Compound	Symmetry	System	expt.	Functional	Remark	Result
BeThSi	P6₃/mmc, no. 194	-	-	r2SCAN meta-GGA	-	D_calc 7.81 g cm⁻³; ΔE vs. competing phases -123 meV per atom; cohesive energy 5.49 eV atom⁻¹; electronic density of states at the Fermi level N(EF) 0.19 per eV per atom
Au₂LiI₃	Fmmm, no. 69	-	-	r2SCAN+rVV10	-	D_calc 6.85 g cm⁻³; ΔE vs. competing phases 74 meV per atom; cohesive energy 2.68 eV atom⁻¹
antiperovskite ZnNi₃N	-	-	-	DFT (PBEsol)	-	thermal pressure coefficient at 300 K (PBEsol) 6.61 MPa/K
NaSbO₂	C2/c, no. 15	-	-	r2SCAN with independent particles and HSE06's gap, at long wavelengths	-	zero-frequency birefringence at the independent-particle level 0.178; independent-particle refractive index in the long-wavelength limit 2.04
Ga2S3	R3m	-	Ga2S3 (Cc): formation enthalpy -516 kJ/mol (298 K, thermochemical tables)	r2SCAN+rVV10	-	E_f -0.76 eV atom⁻¹
IrRhCa	Imma, no. 74	-	-	DFT (PBEsol)	-	phonon-limited resistivity along the most conductive direction at 300 K 70.24 uOhm cm; ratio of the resistivity along the least conductive direction to that along the most conductive 1.36; phonon contribution to the electrical resistivity at 77 K (Ziman formula) 17.63 uOhm cm; relative temperature coefficient of the electron-phonon resistivity, d(ln ρ)/dT, at 300 K 0.34 % per K; τ_Drude(300 K) 3.5 fs; PBEsol plasma energy 4.08 eV
K2CuP	Cmcm	-	-	r2SCAN+rVV10	-	D_calc 2.82 g cm⁻³; ΔE vs. competing phases -30 meV per atom; cohesive energy 2.81 eV atom⁻¹
In2Al2Si3O10	Fdd2	-	-	DD-RSH-CAM with spin-orbit coupling	-	calculated electronic band gap 5.78 eV
Al₃MgCa₂	R-3m, no. 166	-	-	DFT (PBEsol)	-	square-wire resistivity ρ (w = 8 nm, T = 300 K) 20.7 uOhm cm
Zr₃Te₄	P6₃/m, no. 176	-	-	r2SCAN+rVV10	-	E_f -1.08 eV atom⁻¹
AlSiTe3	P-31m	-	-	optB86b-vdW	-	magnetization M 0.00 μB per atom
LaRuN2	P4/mmm	-	-	r2SCAN meta-GGA	-	E_f -0.83 eV atom⁻¹
UIn₂Ba₃O₉	P-3m1, no. 164	-	-	r2SCAN+rVV10 with independent particles and HSE06's gap, where absorption reaches 1 per μm	by direct transitions alone, 0.88 eV above the indirect gap	optical absorption edge taken at α = 1 μm⁻¹ 4.08 eV
GaAg₂BaAs	I4mm, no. 107	-	-	phonons alone in PBEsol, at 300 K	-	electron MFP at 300 K 9.1 nm
Nb₄Ba₃RaO₁₄	P2₁, no. 4	-	-	r2SCAN meta-GGA	-	E_f -3.15 eV atom⁻¹
W₄Sr₇O₁₉	C2, no. 5	-	-	r2SCAN meta-GGA	-	electronic contribution to the dielectric constant 4.24; wavenumber of the lowest optical phonon at the Γ point 52 cm-1; highest zone-centre phonon wavenumber with the longitudinal-optical (LO) correction 885 cm-1; mean polar phonon frequency 98 cm-1
NaIr2O6	P-31m	-	-	DFT (PBEsol)	-	average volume per atom 13.0 A^3/atom
NaInSe₂O₆	Pnma, no. 62	-	-	r2SCAN meta-GGA	-	E_f -1.35 eV atom⁻¹
SnNa₄Sb₃	Pmm2, no. 25	-	-	r2SCAN+rVV10	-	average volume per atom 26.0 A^3/atom
VAgO₃	R3c, no. 161	-	-	r2SCAN meta-GGA	-	ε(0) 17.3
BeLiSi	P6₃/mmc, no. 194	-	-	DFT (PBEsol)	-	calculated electronic band gap 0.00 eV
TaWO₇Cl	P-1, no. 2	-	-	r2SCAN meta-GGA	without LO-TO splitting	ω_max(Γ) 990 cm-1
LuNiB4	Cmmm	-	-	r2SCAN meta-GGA	-	shear modulus G 155.7 GPa; modulus of elasticity 375 GPa
PbSb2O6-type CaSb2O6	P-31m	temperature: 300	-	Boltzmann equation in PET-MAD, on a structure that the potential relaxed and DFT didn't	-	fractional contribution of the wave-like channel to κph at T = 300 K from the BTE using a machine-learning potential (MLP) 2 %; four-phonon scattering rate normalized to the total rate for heat-carrying phonons at 300 K (BTE with MLP force constants) 5 %; Λ50 at 300 K (phonon BTE, MLIP) 53.0 nm
Ho5Ru2Cu3	R-3m	-	-	r2SCAN meta-GGA	-	E_f -0.36 eV atom⁻¹
LuBi2S4Cl	C2/m	-	-	r2SCAN meta-GGA	-	D_calc 6.43 g cm⁻³; ΔE vs. competing phases 35 meV per atom; cohesive energy 3.90 eV atom⁻¹
InNaGeTe₄	I-4, no. 82	-	-	r2SCAN+rVV10	-	average volume per atom 34.8 A^3/atom
GaKAs	P4/nmm, no. 129	-	-	r2SCAN meta-GGA	-	average volume per atom 27.1 A^3/atom
MgCuNaTe₂	P3m1, no. 156	-	-	HSE06 hybrid DFT	-	calculated Eg (direct) 1.97 eV
YPt2B2C	I4/mmm	-	-	DFT (PBEsol)	-	clean-limit coherence length 19 nm; λ⟨ω²⟩ 1518 meV²; relative spread of the superconducting gap Δk across the Fermi surface 52 %; intrinsic London penetration depth 56 nm; logarithmic average phonon frequency ω_log 18.5 meV
ScBi₂KO₆	R3, no. 146	-	-	r2SCAN meta-GGA	-	E_f -1.91 eV atom⁻¹
MgNa₃P	P4/nmm, no. 129	-	-	r2SCAN+rVV10	-	D_calc 1.51 g cm⁻³; ΔE vs. competing phases 46 meV per atom; cohesive energy 2.16 eV atom⁻¹; electronic density of states at the Fermi level N(EF) 0.21 per eV per atom